Simulation summary

Task: estimate the vdW-DF result for HfTi3CN [Amm2, No. 38].
Answer: volume 14.0 Å³/atom

Task: estimate the r2SCAN meta-GGA result for NaHSe [Cc, No. 9].
Answer: volume 25.0 Å³/atom

Q: What does PET-MAD-S 1.6+D3(BJ) (machine-learned potential) give for MgZn3O4 [P-43m] (at 6 GPa)?
A: The volume is 11.2 Å³/atom.

Q: What does MACE-MPA-0 (machine-learned potential) give for D022 NbAl3 [I4/mmm] (-2.4% biaxial strain in the (110) plane)?
A: The volume is 14.8 Å³/atom.

Task: estimate the PET-MAD-S 1.6 (machine-learned potential) result for Nb4SnC2P [P-6m2, No. 187].
Answer: volume 14.8 Å³/atom

Q: What does DFT (PBEsol) give for Ru2AlSi [Fm-3m, No. 225]?
A: The volume is 12.6 Å³/atom.

Task: estimate the SevenNet-l3i5 (machine-learned potential) result for HfNi2Ga [Immm, No. 71].
Answer: volume 14.0 Å³/atom
In the lab, HfNi2Ga (Fm-3m) shows a volume of 13.81 Å³/atom (diffraction).

Q: What does optB88-vdW give for CdSnSiO5 [C2/c, No. 15] (at 4 GPa)?
A: The volume is 12.1 Å³/atom.

Q: What does optB88-vdW give for In2Ga2As3Sb [P3m1] (at 0.5 GPa)?
A: The volume is 28.5 Å³/atom.

Task: estimate the r2SCAN meta-GGA result for RbScO2 [I-42d] (at 3 GPa).
Answer: volume 17.9 Å³/atom
Experiment gives RbScO2 (P63/mmc) at ambient pressure a volume of 14.63 Å³/atom (diffraction).

Task: estimate the HSE06 hybrid DFT result for CaNbNO2 [P4mm].
Answer: volume 13.7 Å³/atom

Q: What does r2SCAN meta-GGA give for V4W [R-3m, No. 166]?
A: The volume is 13.8 Å³/atom.

Task: estimate the HSE06+D3(BJ) result for AsBi5 [Cm, No. 8].
Answer: volume 31.0 Å³/atom

Q: What does rVV10 give for Ta2AuMg [P4/mmm, No. 123]?
A: The volume is 18.6 Å³/atom.

Task: estimate the r2SCAN+SOC result for RhPt2Sn [P4/mmm, No. 123] (-2.4% uniaxial strain along [110]).
Answer: volume 15.7 Å³/atom

Task: estimate the r2SCAN meta-GGA result for La3AgN3 [P4/mmm, No. 123].
Answer: volume 18.6 Å³/atom

Q: What does DFT (PBEsol) give for HgAsP [P3m1]?
A: The volume is 23.8 Å³/atom.

Q: What does DFT (PBEsol) give for AgInTe2 [P-4m2, No. 115]?
A: The volume is 33.0 Å³/atom.
As measured, AgInTe2 (I-42d) has a volume of 33.02 Å³/atom (diffraction).

Task: estimate the PET-OMAD-S (machine-learned potential) result for ScBiV2O8 [I-4m2].
Answer: volume 12.9 Å³/atom

Task: estimate the r2SCAN meta-GGA result for calcite-type ScBO3 [R-3c].
Answer: volume 10.1 Å³/atom
Experimentally, ScBO3 (R-3c) has a volume of 9.93 Å³/atom (diffraction).

Q: What does PET-OMAD-S (machine-learned potential) give for Nb2Se3 [P21/m]?
A: The volume is 19.6 Å³/atom.
In the lab, Nb2Se3 (P21/m) shows a volume of 20.02 Å³/atom (diffraction).

Q: What does PET-MAD-S 1.6 (machine-learned potential) give for Al3NPAs [Imm2, No. 44] (at 7.5 GPa)?
A: The volume is 16.1 Å³/atom.

Task: estimate the optB88-vdW result for HfZrPt2Se4Te4 [C2/m, No. 12].
Answer: volume 26.5 Å³/atom

Task: estimate the HSE06 hybrid DFT result for Rb2SiGeH6 [Pm, No. 6].
Answer: volume 19.2 Å³/atom